Computed values

Calculations on a sheet of monoclinic PbCdBr₂I₂ (space group C2/m) (1 layer thick) with PBEsol+D3(BJ) yield an ionization energy of 6.3 eV.
Calculations on a sheet of InGa2Te3 (space group C2/m) (2 layers) with OFR2 yield an ionization energy of 5.1 eV.
Calculations on the (100) surface of Cd2ZnS3 (space group Pmn21) (8.0 Å film) with r2SCAN+D4 yield an ionization energy of 6.3 eV.
Calculations on monoclinic In₅P₂As₂Sb (010) (space group Cm) (4.3 Å thick layer) with GGA-PBEsol yield an ionization energy of 5.1 eV.
With MS2, we obtain for a sheet of alpha-GeS (4 ML) an ionization energy of 5.0 eV. As measured, GeS (orthorhombic layered, Pnma) has an ionisation energy of 5.74 eV (XPS).
Calculations on tetragonal Mg₃Hg₂Se₅ (100) (space group I4̄m2) (8.5 Å thick layer) with GGA-PBEsol yield an ionization energy of 5.6 eV.
Calculations on a sheet of o-SiP₂ (space group Pnma) (1 layer thick) with HSE06+D3(BJ) yield an ionization energy of 6.2 eV.
With TPSS, we obtain for the (001) surface of CdTe (space group Pnma) (15.3 Å film) an ionization energy of 5.3 eV. Measurements on CdTe (F-43m) find an ionisation energy of 5.9 eV (sum of gap and electron affinity).
With LAK, we obtain for monoclinic Mg₂BN₂Br (010) (space group C2/c) (9.9 Å thick layer) an ionization energy of 5.4 eV.
Calculations on orthorhombic Cu₂SnS₃ (010) (space group Fdd2) (17.1 Å thick layer) with PBEsol+D3(BJ) yield an ionization energy of 4.9 eV. Measurements on Cu2SnS3 (Cc) find an ionisation energy of 5.18 eV (powder, photoemission yield spectroscopy).
Calculations on cubic Na₂LiRhH₆ (110) (space group Fm3̄m) (5.1 Å thick layer) with r2SCAN meta-GGA yield an ionization energy of 5.4 eV.
With HSE06 hybrid DFT, we obtain for pseudobrookite Sc₂TiO₅ (010) (10.2 Å thick layer) an ionization energy of 7.9 eV.